MoNiPdPt intermetallic (space group P4mm) | r²SCAN | resistivity times mean free path along worst axis 11.9 ×10⁻¹⁶ Ω m²
C18H18N8Pd (space group P-1) | r2SCAN+rVV10 | mean Bader charge (Pd) 0.86 e | mean Bader charge (C) 0.34 e | mean Bader charge (N) -1.00 e | mean Bader charge (H) 0.06 e
SrCa8 intermetallic (space group I4/mmm) | r²SCAN | mean Bader basin volume (Sr) 32.5 Å³ | mean Bader basin volume (Ca) 44.2 Å³
ZnGeS3O12 (space group R3c) | r²SCAN | calculated least direct gap 3.69 eV
PdPtIn intermetallic (space group C2/m) | r²SCAN | plasma frequency 5.43 eV | rms Fermi velocity 8.08 ×10⁵ m/s | resistivity times mean free path 13.9 ×10⁻¹⁶ Ω m² | lowest plasma frequency 3.91 eV | highest plasma frequency 6.90 eV | resistivity times mean free path along best axis 9.04 ×10⁻¹⁶ Ω m²
BiInS2 (space group P21/m) | r2SCAN+rVV10 | reflectance (450 nm) 38 % | reflectance (550 nm) 37 % | reflectance (633 nm) 35 % | reflectance (650 nm) 34 %
Fe3Ni intermetallic (space group Pm-3n) | r²SCAN | states at the Fermi level per eV per atom of its element (Fe 3d) 0.55 | states at the Fermi level per eV per atom of its element (Ni 3d) 0.65
lanthanum aluminum sulfide LaAlS3 (space group Pna21) | r²SCAN | distance to the next valence band 0.00 eV
SrCoP2O8 (space group R-3) | r2SCAN+U | mean electron mass 18.00 electron masses
copper bromide CuBr2 (space group C2/m) | HSE | calculated band gap 1.57 eV
Y2FeGa intermetallic (space group P4/mmm) | r²SCAN | electrons per atom (filled shells, Y 4d) 2.2 | band centre from the Fermi level (filled shells, Y 4d) -1.73 eV | electrons per atom (filled shells, Fe 3d) 6.7 | band centre from the Fermi level (filled shells, Fe 3d) -2.17 eV | electrons per atom (filled shells, Ga 4s) 1.2 | band centre from the Fermi level (filled shells, Ga 4s) -6.21 eV
ZnSiAs2 (space group R3m) | r²SCAN (remark: metallic, and in good metals electrons carry most of the heat) | bulk over shear modulus 1.92 | longitudinal sound speed 5.04 km/s | transverse sound speed 2.79 km/s | mean sound speed 3.11 km/s | Debye temperature 332 K | minimum lattice thermal conductivity 0.76 W/(m K) [experimental value: ZnSiAs2 (I-42d): Debye temperature = 347 K (calorimetric, specific heat)]